Mo<sub>Ga</sub> in β-gallium selenide (1/16 substitution) was studied in r²SCAN+D3(BJ), where its unit cell dimension a equals 3.762 angstrom, its c-axis length equals 16.05 angstrom, its ⟨d<sub>NN</sub>⟩ (dopant site, 4-fold coordination) equals 2.452 angstrom and its atomic volume change ΔΩ/Ω<sub>0</sub> equals 0.002 %.
Cu<sub>Zn</sub> (site 1 of 3) in Mg<sub>2</sub>Zn<sub>3</sub>Se<sub>2</sub>Te<sub>3</sub> (space group Cm) (1/9 substitution) was studied in r²SCAN, where its unit cell dimension a equals 7.365 angstrom, its b equals 4.253 angstrom, its c-axis length equals 17.75 angstrom, its ⟨d<sub>NN</sub>⟩ (dopant site, 4-fold coordination) equals 2.560 angstrom and its atomic volume change ΔΩ/Ω<sub>0</sub> equals -1.036 %.
Se<sub>S</sub> (site 3 of 5) in MgPb<sub>2</sub>Sn<sub>2</sub>S<sub>5</sub> (space group R3m) (1/15 substitution) was studied in r²SCAN, where its unit cell dimension a equals 4.075 angstrom, its c-axis length equals 50.61 angstrom, its ⟨d<sub>NN</sub>⟩ (dopant site, 6-fold coordination) equals 2.901 angstrom and its atomic volume change ΔΩ/Ω<sub>0</sub> equals 0.871 %.
Within r²SCAN, Ga<sub>Cd</sub> in wurtz-stannite Ag<sub>2</sub>CdSiS<sub>4</sub> (1/4 substitution) is found to have a unit cell dimension a of 7.764 angstrom, a b of 6.976 angstrom, a c-axis length of 6.559 angstrom, a ⟨d<sub>NN</sub>⟩ (dopant site, 4-fold coordination) of 2.508 angstrom and an atomic volume change ΔΩ/Ω<sub>0</sub> of -0.197 %.
Measurements on SmRh6Ge4 (P-6m2) find a = 7.143, c = 3.826 Å (X-ray diffraction). SmRh6Ge4 (space group P-6m2) was studied in GGA-PBEsol, where its unit cell dimension a equals 7.137 angstrom and its c-axis length equals 3.818 angstrom.
Pb<sub>Ge</sub> (site 2 of 2) in SrCaRh<sub>2</sub>Ge<sub>2</sub> (space group P4mm) (12.5% Pb doping) was studied in r²SCAN, where its unit cell dimension a equals 4.252 angstrom, its c-axis length equals 7.349 angstrom, its ⟨d<sub>NN</sub>⟩ (dopant site, 4-fold coordination) equals 2.758 angstrom and its atomic volume change ΔΩ/Ω<sub>0</sub> equals 1.664 %.
Within r²SCAN, La<sub>2</sub>Rh (space group R-3m) is found to have a unit cell dimension a of 4.252 angstrom, a c-axis length of 18.46 angstrom, a crystallographic density D<sub>x</sub> of 6.562 g/cm^3, a mean nearest-neighbour (NN) spacing of 2.874 angstrom and a min. internuclear distance of 2.874 angstrom.
Within r²SCAN, YInSe2 (space group R3m) is found to have a unit cell dimension a of 4.120 angstrom and a c-axis length of 23.54 angstrom.
Sc<sub>Fe</sub> (next to 4 Al and 4 Fe) in Fe<sub>3</sub>Al (triiron aluminide) (space group Fm-3m) (1/24 substitution) was studied in GGA-PBEsol, where its unit cell dimension a equals 5.706 angstrom, its ⟨d<sub>NN</sub>⟩ (dopant site, 8-fold coordination) equals 2.580 angstrom and its atomic volume change ΔΩ/Ω<sub>0</sub> equals 2.360 %.
Within HSE, Bi<sub>S</sub> (site 1 of 2) in SrCa<sub>5</sub>S<sub>6</sub> (space group C2/m) (1/18 substitution) is found to have a unit cell dimension a of 7.154 angstrom, a b of 12.35 angstrom, a c-axis length of 7.076 angstrom, a ⟨d<sub>NN</sub>⟩ (dopant site, 6-fold coordination) of 3.076 angstrom and an atomic volume change ΔΩ/Ω<sub>0</sub> of 2.787 %.
As measured, NpS (Fm-3m) has a = 5.527 Å. Within GGA-PBEsol, rocksalt neptunium monosulfide is found to have a unit cell dimension a of 5.416 angstrom, a crystallographic density D<sub>x</sub> of 11.25 g/cm^3, a mean nearest-neighbour (NN) spacing of 2.708 angstrom and an average bond length from S to its 6 closest atoms of 2.708 angstrom.
Within r²SCAN, Zn substituting for Ni (site 3 of 4) in Fe2Pt5Ni7 (space group P4/mmm) (14.3% Zn) is found to have a unit cell dimension a of 2.732 angstrom, a c-axis length of 23.97 angstrom, a ⟨d<sub>NN</sub>⟩ (dopant site, 12-fold coordination) of 2.686 angstrom and an atomic volume change ΔΩ/Ω<sub>0</sub> of 1.132 %.
Within GGA-PBEsol, Br substituting for Te in Pd2Te3 (space group R-3c) (1 in 18) is found to have a unit cell dimension a of 7.140 angstrom, a c-axis length of 16.16 angstrom, a ⟨d<sub>NN</sub>⟩ (dopant site, 4-fold coordination) of 2.809 angstrom and an atomic volume change ΔΩ/Ω<sub>0</sub> of -0.263 %.
Bi<sub>Se</sub> (site 5 of 5) in Pt<sub>5</sub>S<sub>3</sub>Se<sub>5</sub>Te<sub>2</sub> (space group P3m1) (5% Bi doping) was studied in r²SCAN+D3(BJ), where its unit cell dimension a equals 3.732 angstrom, its c-axis length equals 26.30 angstrom, its ⟨d<sub>NN</sub>⟩ (dopant site, 3-fold coordination) equals 2.736 angstrom and its atomic volume change ΔΩ/Ω<sub>0</sub> equals 0.088 %.
In<sub>Pt</sub> in L10 CoPt (6.25% In doping) was studied in r²SCAN, where its unit cell dimension a equals 2.687 angstrom, its c-axis length equals 3.740 angstrom, its ⟨d<sub>NN</sub>⟩ (dopant site, 12-fold coordination) equals 2.734 angstrom and its atomic volume change ΔΩ/Ω<sub>0</sub> equals 1.094 %.
When LiO (P63/mmc) is measured, a = 3.142, c = 7.65 Å (experimental geometry quoted from Föppl). Within HSE, hexagonal LiO (space group P63/mmc) is found to have a unit cell dimension a of 3.117 angstrom and a c-axis length of 7.610 angstrom.
Within r²SCAN, Au<sub>2</sub>AgSn (space group P4/mmm) is found to have a unit cell dimension a of 3.654 angstrom and a c-axis length of 5.790 angstrom.
Within r²SCAN, Pt<sub>Ru</sub> in La<sub>3</sub>Ru (space group Pnma) (1/8 substitution) is found to have a unit cell dimension a of 7.303 angstrom, a b of 10.07 angstrom, a c-axis length of 6.809 angstrom, a ⟨d<sub>NN</sub>⟩ (dopant site, 6-fold coordination) of 3.019 angstrom and an atomic volume change ΔΩ/Ω<sub>0</sub> of 0.343 %.
Within r²SCAN, S substituting for Te in Sc4CuTe (space group P21/m) (1 in 4) is found to have a unit cell dimension a of 5.689 angstrom, a b of 5.998 angstrom, a c-axis length of 7.955 angstrom, a ⟨d<sub>NN</sub>⟩ (dopant site, 9-fold coordination) of 2.931 angstrom and an atomic volume change ΔΩ/Ω<sub>0</sub> of -2.894 %.
Within r²SCAN, MgY3Sc3Se8 (space group R-3m) is found to have a unit cell dimension a of 7.878 angstrom and a c-axis length of 19.48 angstrom.
Within r²SCAN, Zn substituting for Hg (site 2 of 2) in CdHg3Te4 (space group P-4m2) (1 in 12) is found to have a unit cell dimension a of 4.629 angstrom, a c-axis length of 13.05 angstrom, a ⟨d<sub>NN</sub>⟩ (dopant site, 4-fold coordination) of 2.679 angstrom and an atomic volume change ΔΩ/Ω<sub>0</sub> of -1.396 %.
In<sub>4</sub>GeS<sub>3</sub> (space group I4/mmm) was studied in r²SCAN, where its unit cell dimension a equals 5.620 angstrom and its c-axis length equals 11.21 angstrom.
Ti<sub>13</sub>Si<sub>3</sub> (space group Pmm2) was studied in r²SCAN, where its unit cell dimension a equals 4.530 angstrom, its b equals 5.803 angstrom and its c-axis length equals 9.681 angstrom.
Ga substituting for Hf in Heusler HfNi2Al (space group Fm-3m) (1 in 8) was studied in r²SCAN, where its unit cell dimension a equals 6.012 angstrom, its ⟨d<sub>NN</sub>⟩ (dopant site, 8-fold coordination) equals 2.499 angstrom and its atomic volume change ΔΩ/Ω<sub>0</sub> equals -1.504 %.
Within r²SCAN, Hf<sub>Ca</sub> in Ba<sub>3</sub>CaAu (space group R-3m) (1/7 substitution) is found to have a unit cell dimension a of 9.065 angstrom, a c-axis length of 11.14 angstrom, a ⟨d<sub>NN</sub>⟩ (dopant site, 12-fold coordination) of 4.341 angstrom and an atomic volume change ΔΩ/Ω<sub>0</sub> of -1.933 %.
Within GGA-PBEsol, Eu<sub>La</sub> (site 1 of 2) in cubic lanthanum oxide (space group Ia-3) (1/16 substitution) is found to have a unit cell dimension a of 11.25 angstrom, a ⟨d<sub>NN</sub>⟩ (dopant site, 6-fold coordination) of 2.356 angstrom and an atomic volume change ΔΩ/Ω<sub>0</sub> of -0.759 %.
Hg substituting for Cu in CuInTe2 (space group I-42d) (1 in 10) was studied in r²SCAN, where its unit cell dimension a equals 6.280 angstrom, its c-axis length equals 12.60 angstrom, its ⟨d<sub>NN</sub>⟩ (dopant site, 4-fold coordination) equals 2.844 angstrom and its atomic volume change ΔΩ/Ω<sub>0</sub> equals 2.471 %.
Fe<sub>Mn</sub> in TaNbMoMn (space group P4mm) (1/8 substitution) was studied in r²SCAN, where its unit cell dimension a equals 3.140 angstrom, its c-axis length equals 6.277 angstrom, its ⟨d<sub>NN</sub>⟩ (dopant site, 8-fold coordination) equals 2.693 angstrom and its atomic volume change ΔΩ/Ω<sub>0</sub> equals -0.070 %.
Al<sub>Zn</sub> (5-fold site) in Ca<sub>2</sub>Pt<sub>4</sub>Zn<sub>3</sub>Sn (space group P-4m2) (1/12 substitution) was studied in r²SCAN, where its unit cell dimension a equals 4.222 angstrom, its c-axis length equals 10.82 angstrom, its ⟨d<sub>NN</sub>⟩ (dopant site, 5-fold coordination) equals 2.455 angstrom and its atomic volume change ΔΩ/Ω<sub>0</sub> equals -0.089 %.
A (110) film of Mg4ZnGa (about 12 Å thick) was studied in GGA-PBEsol, where its unit cell dimension a equals 4.560 angstrom, its b equals 11.28 angstrom, its mean nearest-neighbour (NN) spacing equals 2.845 angstrom and its distance between the outermost atomic planes equals 9.216 angstrom.
Sc<sub>2</sub>Pt<sub>3</sub>Sn (space group P-3m1) was studied in r²SCAN, where its unit cell dimension a equals 4.622 angstrom, its c-axis length equals 11.55 angstrom, its crystallographic density D<sub>x</sub> equals 12.34 g/cm^3, its mean nearest-neighbour (NN) spacing equals 2.786 angstrom and its min. internuclear distance equals 2.782 angstrom.
S substituting for O (site 2 of 3) in AgInSe2O8 (space group C2/m) (1 in 32) was studied in HSE, where its unit cell dimension a equals 8.661 angstrom, its b equals 5.601 angstrom, its c-axis length equals 8.022 angstrom, its average distance from the dopant atom to the nearest neighboring atom equals 2.106 angstrom and its atomic volume change ΔΩ/Ω<sub>0</sub> equals 3.621 %.